DFT results

HSE06 hybrid DFT predicts that LaTiAlGe2 in I-4m2 (remark: doubtful: the average over energy may be far from the value at the Fermi level itself, and can even change the other way) has a density of states within about 0.2 eV of the Fermi energy of 0.401 states/eV per atom.
PET-OMat-S (machine-learned potential) gives MgInBi in F-43m a heat of formation of -0.08 eV atom⁻¹.
mTASK gives Ga2AlP3 in P3m1 (+2% equibiaxial strain in (0001)) a computed smallest direct gap of 2.610 eV.
AM05 gives defect chalcopyrite CdGa2Te4 a computed band gap of 1.13 eV.
HSE06 hybrid DFT gives SnZrPb2O7 in C2 (remark: without LO-TO splitting) a maximum zone-center phonon frequency (no LO-TO splitting) of 691 1/cm.
RPA@r2SCAN gives WIrRh2 in Cmcm a mixing enthalpy with respect to P63/mmc WIr3 and P63/mmc WRh3 of -12.02 meV per atom.
Stillinger-Weber (force field) gives ordered Hg0.75Zn0.25Te in Pm (-1.2% strain applied along the [100] axis) an energy relative to the unstrained structure of 0.727 meV per atom and a uniaxial stress (tension positive) of -0.585 GPa.
HSE06 hybrid DFT gives YCu3P in I4mm a cell volume per atom of 15.6 Å³/atom.
HISS predicts that Rh2MnAl in P4/mmm has a cell volume per atom of 13.7 Å³/atom.
revTPSS gives HgAl2Se4 in P-42m a heat of formation of -0.67 eV atom⁻¹.
r2SCAN+D3(BJ) gives CsAgO2 in C2/c (remark: without LO-TO splitting) a maximum zone-center phonon frequency (no LO-TO splitting) of 595 1/cm.
M06-SX gives SnSi3 in P-6m2 a density of states within about 0.2 eV of the Fermi energy of 0.064 states/eV per atom.
r2SCAN meta-GGA gives monoclinic wolframite-type CuWO4 (+3% equibiaxial strain in (010)) (remark: not the ground state) a computed band gap of 0.82 eV. Experimentally, unstrained CuWO4 (P-1) has a band gap of 2.25 eV.
vdW-DF-cx gives 1T-TiS2 in P-3m1 a cell volume per atom of 18.3 Å³/atom. As measured, it has a volume of 18.96 Å³/atom (diffraction).
RS-DDH predicts that GaAl3As2Sb2 in P-4m2 has a computed smallest direct gap of 1.436 eV.
HSE06 hybrid DFT predicts that ordered Ga0.8Al0.2N in I-4m2 has a computed smallest direct gap of 3.408 eV. As measured, Ga0.8Al0.2N (alloy, P63mc) has an optical gap of 3.88 eV (film, 298 K, n-type, on sapphire, transmission cut-off near 320 nm, optical transmission).
DFT (PBEsol) gives ordered Mg0.75Hg0.25O in Pmmm (remark: without LO-TO splitting) a maximum zone-center phonon frequency (no LO-TO splitting) of 561 1/cm.
r2SCAN meta-GGA predicts that zincblende GaSb (-1.5% equibiaxial strain in (110)) has an energy relative to the unstrained structure of 4.890 meV per atom and an average in-plane stress (σxx + σyy)/2 (tensile > 0) of -1.842 GPa.
SCAN0 gives BeCd3Se4 in I-42m a computed smallest direct gap of 2.938 eV.
r2SCAN meta-GGA gives SnS2 in I-42d a cell volume per atom of 28.8 Å³/atom.
DFT (PBEsol) predicts that FeCo2In3Ga in C2/m (remark: doubtful) has a heat of formation of 0.06 eV atom⁻¹.
PET-OMat-S (machine-learned potential) predicts that Ga7As5Sb2 in I-4m2 has a softest optical mode frequency at q = 0 (negative if unstable) of 41.16 1/cm, a directionally averaged lattice thermal conductivity κL at 300 K of 14.74 W/(m·K), a lattice thermal conductivity perpendicular to the c axis at 300 K of 17.12 W/(m·K) and an average κL at 300 K (isotopically pure) of 14.96 W/(m·K).
HSE06 hybrid DFT gives ZrGa2 in P6/mmm (sheared by +4.5% between the [0001] and [11-20] axes) (remark: without LO-TO splitting) a maximum zone-center phonon frequency (no LO-TO splitting) of 301 1/cm.
HSE06 hybrid DFT gives CuHf2As3 in P-4m2 (same cell size and shape as CuHf2Sb3) a density of states within about 0.2 eV of the Fermi energy of 0.261 states/eV per atom.
r2SCANh gives Cs2Rb2Li2BiSb in Pm a computed band gap of 1.50 eV.
DFT (PBEsol) gives AlB2-type TiB2 (-2.25% strain applied along the [11-20] axis) a softest optical mode frequency at q = 0 (negative if unstable) of 520.1 1/cm.
DFT (PBEsol) gives Mg2ZnCd2S5 in Imm2 a mean high-frequency relative permittivity of 5.282 and a directionally averaged long-wavelength refractive index of 2.298.
HSE06 hybrid DFT predicts that Y3LuZn2In2 in I4mm has a K0 of 63 GPa.
r2SCAN meta-GGA predicts that FeCo4Pd in P2/m (remark: without LO-TO splitting) has a maximum zone-center phonon frequency (no LO-TO splitting) of 301 1/cm.
DFT (PBEsol) predicts that SrBa2Br5Cl in Cm has a Debye temperature from elastic wave velocities of 162.0 K.
HISS gives CsCl-type InLa a cell volume per atom of 30.9 Å³/atom.
r2SCAN meta-GGA predicts that NbVBr6 in I4/mmm (remark: doubtful: the result may have an error that comes from the set-up or the analysis) has an ω_max(Γ) of the simulation cell of 299.0 1/cm.